Simulation summary

With HISS, we obtain for ordered Sn0.5Si0.5O2 (I41/a) a calculated direct gap Eg,dir of 5.191 eV.

Calculations on Al2BP2As (P3m1) (-1.5% biaxial strain in (10-10), no Poisson relaxation) with rMS-RPBEl yield a calculated bandgap of 1.26 eV.

Calculations on Ga2PN (P4/mmm) (+1.2% biaxial strain in the (001) plane) with rev-vdW-DF2 yield a volume of 13.8 Å³/atom.

Calculations on CdInGaSe2Te2 (C2) (pressure: 4 GPa) with HSE06 hybrid DFT yield a calculated bandgap of 1.91 eV.

With GGA-PBEsol, we obtain for GeCu2O4 (Fddd) (+1% (110) biaxial strain) (remark: doubtful: it relaxed to a cell whose proportions differ from the given one's by over 8%) a lowest optical phonon frequency at Γ (imaginary shown as negative) of 95.52 1/cm.

Calculations on CuAlSTe (Cc) (+1% biaxial strain in the (001) plane) with HSE06 hybrid DFT yield a calculated bandgap of 2.45 eV.

With GGA-PBEsol, we obtain for MoTiSiGe3 (C2) (-2.25% (010) biaxial strain) a volume of 14.4 Å³/atom.

Calculations on CaPd7 (Fm-3m) with r²SCAN+D3(BJ)-ATM+SOC yield an enthalpy of formation of -0.29 eV per atom.

With r²SCAN+rVV10, we obtain for MgMoO4 (C2/c) a calculated bandgap of 3.37 eV. Experimentally, MgMoO4 (C2/m) has a band gap of 4.97 eV (single crystal, optical absorption edge).

Calculations on Ta2NbAl9 (Fmmm) with r²SCAN-L yield an enthalpy of formation of -0.39 eV per atom.

With HSE06+BSE, we obtain for KLi2CuO2 (I4/mmm) an exciton binding energy (lowest direct state) of 1.671 eV, an optical gap (lowest bright exciton) of 3.522 eV and a n_BSE(589 nm) of 2.008.

Calculations on Ti4ZnInN2 (P-6m2) (-1% uniaxial strain along [1-100]) with r2SCAN meta-GGA (remark: without LO-TO splitting) yield a maximum zone-center phonon frequency (no LO-TO splitting) of 604 1/cm.

With HSE06 hybrid DFT, we obtain for GeSb2S4 (R-3m) (-3% biaxial strain in (0001), no Poisson relaxation) a calculated direct gap Eg,dir of 0.591 eV.

Calculations on ordered VPtS3Te0.5Se0.5 (Cm) with DFT-LDA (remark: doubtful: it includes the strain energy of another functional's geometry) yield an enthalpy of formation of -0.62 eV per atom.

With r2SCAN meta-GGA, we obtain for ZrTiCo2Cu2In2 (P-4m2) (+0.8% biaxial strain in the (110) plane) an εzz (z normal to the (110) plane) of -0.957 %.

Calculations on BaSr2Zn (P4/mmm) with HSE06 hybrid DFT yield a lowest optical phonon frequency at Γ (imaginary shown as negative) of 35.13 1/cm.

With HSE06 hybrid DFT, we obtain for Cu3Si (Pm-3m) a lowest optical phonon frequency at Γ (imaginary shown as negative) of 137.9 1/cm.

With mBJ, we obtain for CdScAsS (R3m) a hole effective mass mh* harmonically averaged over directions of 1.982 m0.

Calculations on LiGePSe (R3m) with PET-OMat-S (machine-learned potential) yield a lowest optical phonon frequency at Γ (imaginary shown as negative) of 59.27 1/cm.

With r²SCAN+D3(BJ), we obtain for TiPtSSe3 (Pm) (+0.75% (100) biaxial strain) a lowest optical phonon frequency at Γ (imaginary shown as negative) of 90.99 1/cm.

Calculations on ordered Ba0.5Sr0.5In0.25Ga0.75Al (I4mm) ([110], [001] shear strain component = +4.5%) with r²SCAN+D4 yield an electronic DOS in a window of about ±0.4 eV centered on the Fermi energy of 0.288 states/eV per atom, a strain-induced change in total energy of 4.473 meV/atom and a shear stress of 1.167 GPa.

Calculations on Ti2N (P-3m1) with WC yield an electronic DOS in a window of about ±0.2 eV centered on the Fermi energy of 1.076 states/eV per atom and an average electron speed at the Fermi level of 2.109 10⁵ m/s.

With PET-MAD-S 1.6 (machine-learned potential), we obtain for ordered Mo3Ge0.5Si0.5 (Pm-3) a lowest optical phonon frequency at Γ (imaginary shown as negative) of 139.5 1/cm.

With GGA-PBEsol, we obtain for ordered MgSn0.5Si0.5As2 (I-4) an elastic stiffness coefficient c13 of 47.03 GPa, an elastic stiffness coefficient c33 of 68.51 GPa, an elastic stiffness coefficient c44 of 34.70 GPa, a ν (Hill average) of 0.312, a vL (polycrystal) of 4.670 km/s and a transverse wave speed cT in a polycrystalline solid of 2.440 km/s.